{"compound": "Al2Ru", "space_group": "#194", "method": "HSE06+D3", "net moment [μB/atom]": 0.00}
{"compound": "Cs2W6Br3Cl11", "space_group": "R3", "system": "(10-11) surface", "method": "r²SCAN", "surface energy [J/m2]": 0.09}
{"compound": "GeSi6Se12S2", "space_group": "#82", "system": "gap: HSE06, wavelength: 193, period: 100, width: 30, height: 150", "method": "r2SCAN with the gap of HSE06, with independent particles", "film's refractive index n at 193 nm": 2.34, "film's extinction coefficient k at 193 nm": 1.19}
{"compound": "ordered Mg0.8Cd0.2Sb2", "space_group": "#80", "system": "temperature: 600, bands: hse06, carriers: holes, doping: 19", "method": "strained cells' stresses (r2SCAN+rVV10)", "longitudinal modulus, as AMSET was given it [GPa]": 54}
{"compound": "YGeTe3", "space_group": "Cmc21", "method": "r2SCAN+rVV10", "energy of formation [eV/atom]": -0.87}
{"compound": "YCoC", "space_group": "P42/mmc", "method": "PBEsol, quasi-harmonic to first order", "thermal expansion along c at 300 K by PBEsol [10⁻⁶/K]": 14.7}
{"compound": "AlZn5Cu4", "space_group": "#83", "system": "start: r²SCAN", "method": "G0W0 from r2SCAN", "lifetime of electrons at 2 eV by G0W0 [fs]": 25.4, "inelastic mean free path of electrons at 2 eV by G0W0 [nm]": 27.0, "lifetime of holes at 2 eV by G0W0 [fs]": 18.6, "inelastic mean free path of holes at 2 eV by G0W0 [nm]": 15.6, "inelastic mean free path of electrons at 5 eV by G0W0 [nm]": 5.2}
{"compound": "MoBe4O7", "space_group": "#186", "method": "r²SCAN", "energy of formation [eV/atom]": -2.62}
{"compound": "YScTe2S2", "space_group": "P1", "method": "r²SCAN", "net moment [μB/atom]": 0.00}
{"compound": "Na3VF6", "space_group": "Ia-3", "method": "HSE06", "volume [Å³/atom]": 13.5, "experiment": "Na3VF6 (P21/c): volume 12.56 Å³/atom (diffraction)"}
{"compound": "sulvanite (VCu3S4)", "system": "temperature: 300, grain: 50, mass of: S, mass: 79.0", "method": "Boltzmann equation in r2SCAN+rVV10, with S's mass set to 79", "mean lattice thermal conductivity at 300 K by the Boltzmann equation in r2SCAN, with one element's mass changed [W/(m K)]": 8.23, "lattice thermal conductivity in its best direction at 300 K by the Boltzmann equation in r2SCAN, with one element's mass changed [W/(m K)]": 8.23, "lattice thermal conductivity in its worst direction at 300 K by the Boltzmann equation in r2SCAN, with one element's mass changed [W/(m K)]": 8.23, "ratio of the best direction's lattice thermal conductivity to the worst's at 300 K by the Boltzmann equation in r2SCAN, with one element's mass changed": 1.00, "mean lattice thermal conductivity with one isotope of each element at 300 K by the Boltzmann equation in r2SCAN, with one element's mass changed [W/(m K)]": 8.31, "mean width of the phonons, as a share of their frequency, at 300 K by the Boltzmann equation in r2SCAN, with one element's mass changed [%]": 1.37}
{"compound": "MgZr2N3", "space_group": "C2/m", "system": "(10-1) surface", "method": "r²SCAN", "surface energy [J/m2]": 1.38}
{"compound": "Re2SiO6", "space_group": "#162", "method": "HSE06", "calculated least direct gap [eV]": 1.05}
{"compound": "Fe2TiO5", "space_group": "Pbcn", "method": "r2SCAN+U", "largest atomic moment [μB]": 3.87, "magnetisation [T]": 0.00, "lead of parallel spins over the best other order [meV per magnetic atom]": -126}
{"compound": "rocksalt zirconium nitride", "space_group": "#225", "method": "PBEsol", "resistivity at 300 K of a square wire 8 nm wide [μΩ cm]": 17.1}
{"compound": "Pt3SeS2", "space_group": "#131", "system": "temperature: 900, bands: hse06, carriers: holes, doping: 19", "method": "perturbation theory (r2SCAN)", "electronic permittivity, as AMSET was given it": 13.3}